Nb5Sn [Cmmm] | DFT (r2SCAN) | E_f: -0.12 eV atom⁻¹
orthorhombic Y₃TaN₄ [Cmmm] | DFT (r2SCAN) | average volume per atom: 13.2 A^3/atom
AlₓGa₁₋ₓAs (x = 0.0625)/InₓGa₁₋ₓP (x = 0.4375) heterostructure, (001) orientation, at the in-plane lattice constant of GaAs | HSE06 + SOC | CBM of In₀.₄₃₇₅Ga₀.₅₆₂₅P relative to Al₀.₀₆₂₅Ga₀.₉₃₇₅As: 0.153 eV | VBM of Al₀.₀₆₂₅Ga₀.₉₃₇₅As relative to In₀.₄₃₇₅Ga₀.₅₆₂₅P: 0.429 eV | calculated band gap of Al₀.₀₆₂₅Ga₀.₉₃₇₅As: 1.37 eV | calculated band gap of In₀.₄₃₇₅Ga₀.₅₆₂₅P: 1.95 eV
brannerite-type zinc metavanadate | DFT (r2SCAN) | average volume per atom: 11.1 A^3/atom; vs expt.: ZnV2O6 (C2): volume 11.07 Å³/atom (diffraction)
NbB₂(10-11) (P6/mmm) on a GeSb₂Te₄(0001) (R-3m) substrate | r²SCAN+rVV10 | minimum atom–atom distance between film and substrate: 2.42 angstrom | interfacial dipole shift: 0.102 eV
YSi₂(10-11) (P6/mmm) on top of Zn₂V₂O₇(110) (C2/m) | r²SCAN+rVV10 with HSE06 band edges (remark: this method failed a lab check: a barrier's change between two metals on one substrate) | n-SBH: 0.356 eV | p-SBH: 3.10 eV
SnSe/GaS heterobilayer | r²SCAN+rVV10 with HSE06 band edges (remark: this method failed a lab check: barrier for holes) | VBM of GaS relative to SnSe: -2.13 eV
Ta₃N₅(110) (Cmcm) on a WSe₂(0001) (P6₃/mmc) substrate | r²SCAN+rVV10 | interfacial work of separation: 0.498 J/m^2 | minimum atom–atom distance between film and substrate: 2.89 angstrom | interfacial dipole shift: 0.586 eV
Ag(111) (Fm-3m) on an Ag₃PS₄(010) (Pmn2₁) substrate | r²SCAN+rVV10 (remark: this method failed a lab check: work of separation) | interfacial work of separation: 0.926 J/m^2
Pnma P2O5(100) on F-43m InP(110) | r²SCAN+rVV10 with HSE06 band edges | VBM of P₂O₅ relative to InP: -5.46 eV | CBM of P₂O₅ relative to InP: 0.766 eV
SrLaN4 [C2], partner: Cu(111), face: (1 0 -1) | DFT (r2SCAN) | r²SCAN adhesion energy per unit area on copper (111): 0.98 J/m^2
Ru₂Si/In₂AsP(110) Schottky junction | r²SCAN with HSE06 band edges (remark: this method failed a lab check: a barrier's change between two contacts on one III–V crystal; this method failed a lab check: a barrier's change between two nitrides or other such compounds on Si or Ge) | n-SBH: -0.226 eV | p-SBH: 0.977 eV
SrPd₅(0001) (P6/mmm) on a TiSi₂(001) (Fddd) substrate | r²SCAN+rVV10 | interfacial work of separation: 4.42 J/m^2 | minimum atom–atom distance between film and substrate: 2.34 angstrom | contact potential difference Φ(SrPd₅) − Φ(TiSi₂): 1.43 eV
rhombohedral ordered Hf₀.₅Ti₀.₅C [R-3m] | DFT (r2SCAN) | mass per unit volume: 9.17 g/cm3 | energy above the convex hull of competing phases: 47 meV atom⁻¹ | cohesive energy: 7.55 eV atom⁻¹ | DOS(EF): 0.12 per eV per atom
Au(001) on MgF2(110) (rutile structure) | r²SCAN+rVV10 | interlayer distance at the interface: 2.20 angstrom
Nb(110) (Im-3m) on top of CaMg₂As₂(10-11) (P-3m1) | r²SCAN+rVV10 with HSE06 band edges (remark: this method failed a lab check: a barrier's change between two metals on one substrate) | n-SBH: 0.238 eV | p-SBH: 1.60 eV